Q: What does r2SCAN give for Li8Ti3TaN8 in P-3m1?
A: The theoretical band gap is 0.00 eV.

Q: What does HSE06 give for Ba4Zr(PO4)4 in R-3m?
A: The theoretical band gap is 4.98 eV.

Q: What does HSEsol give for Tc2GaAlGeSi in P4mm?
A: The theoretical band gap is 1.16 eV.

Q: What does HSE06 give for TbGaF4 in Cm (remark: 4f levels left out)?
A: The theoretical band gap is 3.62 eV.

Q: What does HSE06 give for Re3CoOs in Pmma?
A: The theoretical band gap is 0.00 eV.

Q: What does HSE06 give for Rb2InAlSn4 in P21?
A: The theoretical band gap is 0.73 eV.

Task: estimate the HSE06 result for La2Be2TiO7 in P-42_1m.
Answer: theoretical band gap 5.62 eV

Q: What does HSE06 give for CuInSn2S4 in P2_1?
A: The theoretical band gap is 1.61 eV.

Q: What does HSE06 give for LiCuO2 in R-3m?
A: The theoretical band gap is 2.43 eV.

Task: estimate the PBE0 result for BaSiO2(CN2) in Cm.
Answer: theoretical band gap 6.16 eV

Task: estimate the r²SCAN+rVV10 result for Y2RhIrTe2 in I-42d.
Answer: theoretical band gap 0.16 eV

Q: What does DD-r²SCANH with spin-orbit coupling give for NaNbO3 in R3c?
A: The theoretical band gap is 5.00 eV.
When NaNbO3 (Pbcm) is measured, the band gap is 3.4 eV (photoconductivity).

Task: estimate the GW (G0W0@r²SCAN) result for Si2O(BO3)2 in P321.
Answer: theoretical band gap 9.57 eV

Task: estimate the HSE06 result for CdZn2Sb3 in Pbca.
Answer: theoretical band gap 0.55 eV

Q: What does HSE06 give for rhombohedral KNbO3 in R3m?
A: The theoretical band gap is 3.56 eV.

Q: What does HSE06 give for Mg2GeO4 in I-42d?
A: The theoretical band gap is 5.16 eV.
When Mg2GeO4 (spinel, Fd-3m) is measured, the optical gap is 5.1 eV (film, spectroscopic ellipsometry).

Task: estimate the HSE06+D3 result for PdS2 in P-3m1.
Answer: theoretical band gap 0.00 eV
In the lab, PdS2 (Pbca) shows a band gap of 0.7 eV.

Task: estimate the HSE06 result for PdPtTeSe in P4_22_12.
Answer: theoretical band gap 0.64 eV

Task: estimate the HSE06 result for Mg2AsI5Br2 in P-1.
Answer: theoretical band gap 3.25 eV

Task: estimate the HSE06 result for HgGeS in Cmc2_1.
Answer: theoretical band gap 0.84 eV

Task: estimate the r²SCAN+rVV10 result for Sb2Se3 in C2/m (no spin).
Answer: theoretical band gap 0.60 eV
Experimentally, Sb2Se3 (orthorhombic, Pnma) has a band gap of 1.2 eV (0 K, approximate).

Task: estimate the r2SCAN result for Fe2OsBe2Si3 in P4/mmm.
Answer: theoretical band gap 0.00 eV

Q: What does r²SCANh give for BiTaO4 in C2/c?
A: The theoretical band gap is 4.19 eV.
Measurements on BiTaO4 (P-1) find a band gap of 3.06 eV (powder, UV-vis diffuse reflectance).

Q: What does HSE06 give for Al2Ge3As4 in P-3m1?
A: The theoretical band gap is 0.00 eV.

Task: estimate the HSE06 result for LaLuWB6 in Pbam.
Answer: theoretical band gap 0.00 eV

Q: What does r²SCAN+U give for CrB4O6N in F-43m?
A: The theoretical band gap is 3.32 eV.

Task: estimate the r²SCANh result for SnGeSe2 in P2_13.
Answer: theoretical band gap 1.69 eV

Task: estimate the DD-r²SCANH with spin-orbit coupling result for ZB GaAs.
Answer: theoretical band gap 1.36 eV
Experimentally, GaAs (F-43m) has a band gap of 1.43 eV (sphalerite, at Γ).

Q: What does HSE06 give for Li2YScC2 in P-4m2?
A: The theoretical band gap is 1.10 eV.

Q: What does r2SCAN give for TbNiC2 in Amm2 (remark: 4f levels left out)?
A: The theoretical band gap is 0.00 eV.

Q: What does r²SCANh give for InTaO3 in Fd-3m?
A: The theoretical band gap is 0.00 eV.

Q: What does HSE06 give for BaLa2O2F4 in I4/mmm?
A: The theoretical band gap is 5.89 eV.